formula; symmetry; case; theory; remark; result; measured
HgCN2; P21/c; -; DD-PBE0+SOC; -; "calculated widest DOS gap near the Fermi level E_F 3.683 eV; calculated energy gap between occupied and unoccupied states 3.683 eV"; -
In4GaAl2As7; P1; neutral Al-on-As antisite (site 7 of 7), 28-atom cell; HSE; -; "calculated widest DOS gap near the Fermi level E_F 0.580 eV; calculated energy gap between occupied and unoccupied states 0.000 eV; total spin magnetic moment of the cell 0.000 μ_B; maximum spin magnetic moment on a single atom 0.000 μ_B"; -
wolframite-type nickel(II) molybdate; P2/c; Cu-on-Ni substitution (Cu_Ni), 1 in 4; GW (G0W0 from r2SCAN); "not the ground state; doubtful"; calculated widest DOS gap near the Fermi level E_F 1.334 eV; undoped NiMoO4 (P2/c): band gap = 1.7 eV (polycrystal, 295 K, optical reflectance edge)
SnSb₂Te₄; R3̄m; -; vdW-DF-C09; -; "calculated widest DOS gap near the Fermi level E_F 0.271 eV; calculated energy gap between occupied and unoccupied states 0.271 eV"; -
CdZn₅S₆; Cm; neutral Zn-on-Cd antisite defect (Zn_Cd), 48-atom cell; LDA; -; "calculated widest DOS gap near the Fermi level E_F 1.857 eV; calculated energy gap between occupied and unoccupied states 1.857 eV"; -
Hg₂Zn₃Se₄Te; Cm; -; PBE0; -; "calculated widest DOS gap near the Fermi level E_F 1.343 eV; calculated energy gap between occupied and unoccupied states 1.343 eV"; -
MgCdZnSe₃; P3m1; -; HSE; -; "calculated widest DOS gap near the Fermi level E_F 2.105 eV; calculated energy gap between occupied and unoccupied states 2.105 eV"; -
ThNAt; P4/nmm; C-on-N substitution (C_N), 1 in 8; rVV10; -; "calculated widest DOS gap near the Fermi level E_F 2.073 eV; calculated energy gap between occupied and unoccupied states 0.000 eV"; -
InGa₃N₄; P3m1; -; HSE; -; "calculated widest DOS gap near the Fermi level E_F 1.840 eV; calculated energy gap between occupied and unoccupied states 1.840 eV"; In0.25Ga0.75N (alloy, wurtzite, P63mc): band gap = 2.71 eV (film, spectroscopic ellipsometry)
15R-carborundum; R3m; Pb-on-Si substitution (Pb_Si) (site 5 of 5), 1 in 35; HLE17; -; "calculated widest DOS gap near the Fermi level E_F 2.863 eV; calculated energy gap between occupied and unoccupied states 2.863 eV"; undoped SiC (15R, R3m): band gap = 3.0 eV (indirect)
Ba₃Sr₄O₇; Immm; Se-on-O substitution (Se_O) (site 4 of 4), 1 in 14; r2SCAN+D3(BJ); -; "calculated widest DOS gap near the Fermi level E_F 2.751 eV; calculated energy gap between occupied and unoccupied states 2.751 eV"; -
barium iron tantalate (Ba₂FeTaO₆); Fm3̄m; -; HSE; not the ground state; "calculated widest DOS gap near the Fermi level E_F 2.883 eV; calculated energy gap between occupied and unoccupied states 2.883 eV; maximum spin magnetic moment on a single atom 4.221 μ_B"; -
MgZn₆Te₇; R3m; neutral vacant Zn site (Va_Zn) (site 6 of 6), 42-atom cell; HSE; doubtful; calculated widest DOS gap near the Fermi level E_F 1.785 eV; -
Ga₈TeSe₅S₂; Pm; neutral interstitial Te (Teᵢ), 32-atom cell; LDA; -; "calculated widest DOS gap near the Fermi level E_F 0.637 eV; calculated energy gap between occupied and unoccupied states 0.637 eV"; -
In7AlP8; Fmm2; neutral P interstitial, 32-atom cell; HSE; -; "calculated widest DOS gap near the Fermi level E_F 1.252 eV; calculated energy gap between occupied and unoccupied states 0.000 eV"; -
Ga2AlAs3; Cc; C substituting for As (site 3 of 3), 1 in 24; HSE; -; "calculated widest DOS gap near the Fermi level E_F 1.688 eV; calculated energy gap between occupied and unoccupied states 0.000 eV"; -